At the PBEsol level, Au_i⁰ in MnAuO3 in P2_1/m (30-atom host supercell, chemical potentials taken from the elemental phases) (remark: not the ground state; doubtful: it relaxed to a cell whose proportions differ from the given one's by over 8%) shows a defect formation enthalpy ΔH_f of 3.71 eV.
According to PBEsol, a (001)-oriented trirutile-type MgBi2O6 surface (4.9-Å-thick slab) has a calculated energy gap of 0.48 eV. Measurements on bulk MgBi2O6 (trirutile, P42/mnm) find a band gap of 1.66 eV (powder, UV-Vis diffuse reflectance).
According to HSE06, a (010)-oriented GdSeO3Cl surface in Pnma (3.5-Å-thick slab) has an E_vac − E_CBM of 1.93 eV.
At the LDA level, a (010)-oriented YS2 surface in C2/m (4.3-Å-thick slab) shows an E_vac − E_CBM of 3.71 eV.
According to BLYP, TaNb5W4Mo2 in I4mm (remark: doubtful: it includes the strain energy of another functional's geometry) has an E_form of -0.05 eV/atom.
According to BEEF-vdW, a (010)-oriented sigma-Ni2P2O7 surface (9.8-Å-thick slab) (remark: not the ground state) has a maximum atom-resolved spin moment of 1.655 μB.
At the PBEsol level, Ba4Cu3AuAs4 in Imm2 shows a D(E) averaged from about 0.4 eV below to about 0.4 eV above E_F of 0.207 states/eV per atom and a formation energy referenced to the P63/mmc phases of BaCuAs and BaAuAs of 4.739 meV per atom.
According to PBEsol, Y3ScGeBiTe2 in Pm has an E_form of -1.17 eV/atom.
According to PBEsol, Ta2Nb3Pt in Cmmm has an E_form of -0.22 eV/atom.
According to HSE06, Cu_Ge (site 2 of 3) in La2Pd3ZnGe4 in C222 (sublattice concentration 1/12) (remark: doubtful: it includes the strain energy of another functional's geometry) has a substitutional energy of 0.75 eV.
At the PBEsol+DMFT level, CoNi3Al4 in Pmmm shows a maximum dynamically screened moment of a d shell in the paramagnetic state of 0.207 μB and a maximum instantaneous local moment of a d shell of 1.333 μB.
According to PBEsol, IrPtGe2Si2 in C2/m has a lattice parameter along the a axis of 7.135 Å, a b of 4.130 Å, a c-axis lattice parameter of 7.161 Å, a calculated density of 9.844 g/cm3, a mean NN distance of 2.513 Å and a mean Pt–neighbor distance (8 nearest neighbors) of 2.536 Å.